Calculated properties

According to HISS, Ga4In3PAs6 (Cm) has a CBM effective mass of 0.07 m₀.

At the r2SCAN+SOC level, Sc3LiAl2 (P4/mmm) shows a volume of 20.0 A^3/atom.

At the HSE06+D3(BJ) level, ordered GaI0.5Cl0.5Br2 (P1) (remark: without LO-TO splitting) shows a highest optical phonon frequency at Γ of 270 cm-1.

According to HSE, Ba2N2Br (C2/c) has a volume of 25.1 A^3/atom.

At the r²SCAN level, ordered Sr2Cd0.5Hg0.5As2 (Cm) (+1% biaxial strain in the (001) plane) shows a frequency of the lowest Γ-point optical mode (negative values denote imaginary frequencies) of 44.92 cm-1.

At the GW (G0W0 from HSE06) level, ordered Zn1.5Cd0.5OS (C2) (+1% biaxial strain in the (001) plane) shows a theoretical electronic band gap of 2.56 eV.

According to HSE, AgKN2S6 (R3m) has a N(E) within ~0.4 eV of EF of 0.197 states/eV per atom.

At the r2SCAN+D3(BJ) level, ZrTi2S4Se2 (P3m1) shows a mass density of 4.117 g/cm3, a mean nearest-neighbour distance of 2.497 Å, an a of 3.544 Å, a lattice parameter c of 17.55 Å and an average Ti-site bond length (6 nearest neighbors) of 2.474 Å.

At the GGA-PBEsol level, CuSrP (F-43m) shows a formation enthalpy of -0.38 eV per atom.

According to GGA-PBEsol, AlRuZr4C2 (P-6m2) (remark: without LO-TO splitting) has a highest optical phonon frequency at Γ of 558 cm-1.

At the PET-OMAD-S (machine-learned potential) level, Al3CuRhPt (Pmm2) shows a frequency of the lowest Γ-point optical mode (negative values denote imaginary frequencies) of 92.59 cm-1.

At the DD-RSH-CAM+SOC level, K5ClI4 (Immm) shows a theoretical electronic band gap of 6.31 eV.

According to TASK, h-boron nitride (P63/mmc) (-1.5% uniaxial strain along [1-100]) has a theoretical lowest direct band-gap energy E_dir of 6.318 eV. In the lab, BN (hexagonal (h-BN), P63/mmc) shows a smallest direct gap of 6.4 eV (film, 300 K, photocurrent spectroscopy).

At the GGA-PBEsol level, SrCa2O3 (P-3m1) shows a frequency of the lowest Γ-point optical mode (negative values denote imaginary frequencies) of 118.5 cm-1, an ε∞ (isotropic average) of 3.886, an average lattice thermal conductivity at 300 K of 8.408 W/mK, a lattice contribution to the thermal conductivity normal to the c axis at 300 K of 8.868 W/mK, a κph ∥ c at 300 K of 7.487 W/mK and a Tr(κL)/3 at 300 K with zero isotopic mass variance of 8.478 W/mK.

According to GGA-PBEsol, GaIn2NaBr4 (P2/m) (on the lattice of NaIn2GaI4) has a frequency of the lowest Γ-point optical mode (negative values denote imaginary frequencies) of -44.08 cm-1, an ε∞ (isotropic average) of 4.775 and a polarization-averaged long-wavelength refractive index of 2.185.

According to HSE, In2CdSrGe (I4mm) has a formation enthalpy of -0.30 eV per atom.